{"formula": "hexagonal Ba₂Ga₃Si", "sg": "P-6m2, #187", "xc": "r2SCAN", "remark": "doubtful", "c-axis Drude plasma frequency [eV]": 1.198, "ρλ along the c-axis [10⁻¹⁶ Ω m²]": 136.7}
{"formula": "SrAu2Al2", "sg": "I4/mmm", "xc": "r2SCAN", "remark": "doubtful", "c-axis Drude plasma frequency [eV]": 4.641}
{"formula": "WC-type NNb", "sg": "P-6m2, #187", "xc": "PBEsol", "remark": "doubtful", "c-axis Drude plasma frequency [eV]": 1.404, "experiment": "NNb (Fm-3m): plasma energy 10.6 eV (film, ellipsometry)"}
{"formula": "hexagonal NiRh₅", "sg": "P-6m2, #187", "xc": "PBEsol", "c-axis Drude plasma frequency [eV]": 5.848, "orientation-averaged ρλ product [10⁻¹⁶ Ω m²]": 4.818, "basal-plane ρλ [10⁻¹⁶ Ω m²]": 4.650, "ρλ along the c-axis [10⁻¹⁶ Ω m²]": 5.194, "VRH Poisson's ratio": 0.324, "polycrystalline longitudinal sound velocity [km/s]": 5.912}
{"formula": "rhombohedral Al₂MgSr", "sg": "R3m, #160", "xc": "r2SCAN", "remark": "doubtful", "c-axis Drude plasma frequency [eV]": 4.281}
{"formula": "tetragonal CaCd₃Zn", "sg": "I4mm, #107", "xc": "PBEsol", "remark": "doubtful", "c-axis Drude plasma frequency [eV]": 6.982}
{"formula": "rhombohedral Nb₄Rh", "sg": "R-3m, #166", "xc": "r2SCAN", "remark": "doubtful", "c-axis Drude plasma frequency [eV]": 5.245}
{"formula": "tetragonal BaGeNi", "sg": "P4/nmm, #129", "case": "at the lattice parameters of CaNiGe", "xc": "PBEsol", "remark": "doubtful", "c-axis Drude plasma frequency [eV]": 2.636}
{"formula": "hexagonal B₂Ti", "xc": "OFR2", "remark": "doubtful", "c-axis Drude plasma frequency [eV]": 3.401}
{"formula": "tetragonal Au₂TiZn", "sg": "P4/mmm, #123", "xc": "PBEsol", "remark": "doubtful", "c-axis Drude plasma frequency [eV]": 5.258}